DFT results

We ran PBE+U on Ba4Cr3MoO12 in #139 and found that its a is 8.065 angstrom and its lattice parameter c is 8.046 angstrom. We ran GFN1-xTB (tight binding) on hcp Ru in P63/mmc (at 6 GPa) and found that its volume is 14 Å3/atom. In experiments on Ru (P63/mmc) at ambient pressure, the volume is 13.57 Å³/atom (diffraction). We ran MACE-MPA-0 (machine-learned potential) on Co3Fe4Pt in #65 and found that its G_Hill is 78.08 GPa, its polycrystalline Young's modulus (Hill) is 208.3 GPa, its Poisson's ratio (Voigt–Reuss–Hill average) is 0.334, its longitudinal acoustic velocity (polycrystalline average) is 5.594 km s⁻¹, its shear sound speed (polycrystalline) is 2.792 km s⁻¹ and its Debye temperature from elastic constants is 403.6 K. We ran revPBE on Cd2SSe in #31 and found that its lowest zone-center optical phonon frequency (negative if imaginary) is 41.12 1/cm. When alpha-Ga2O3 (at 3 GPa) is calculated with HSE06@PBE, the computed band gap is 4.6 eV. In experiments on Ga2O3 (α, corundum, R-3c) at ambient pressure, the band gap is 5.1 eV. We ran PET-OMat-S (machine-learned potential) on LaCrGe2 in Cmcm and found that its ΔEf is -0.4 eV atom⁻¹. When tetragonal O3RuSr in #140 (-2.4% biaxial strain in the (001) plane) is calculated with PW91, the net magnetic moment μ is 0.3 μB/atom. In experiments on O3RuSr (Pnma), the net moment is 0.324 μB/atom (roughly, extrapolated to 0 K, by SQUID magnetometry, on a single crystal). We ran MACE-MPA-0 (machine-learned potential) on CoPtSi2 in #4 (-2% biaxial strain in the (001) plane) and found that its volume is 13 Å3/atom. When O2Ti in #180 is calculated with HSE06, the computed band gap is 5.0 eV. As measured, O2Ti (phase not stated) has a band gap of 3.0 eV (bulk). When Sb2SrZn2 in #164 (at 1 GPa) is calculated with LDA (remark: doubtful), the density of electronic states g(E) within roughly 0.2 eV on either side of the Fermi level is 0.046 states/eV per atom. When In2N5Sc2Y in #166 is calculated with MACE-MPA-0 (machine-learned potential), the bulk modulus is 158 GPa. When S3SeZn4 in #156 (+1% uniaxial strain along [11-20]) is calculated with PBEsol, the a is 3.832 angstrom, the lattice parameter c is 12.54 angstrom, the ρ is 4.513 g/cm³, the mean nearest-neighbor separation is 2.333 angstrom, the shortest Zn nearest-neighbour distance is 2.312 angstrom and the largest Zn–ligand distance in the first coordination shell is 2.444 angstrom.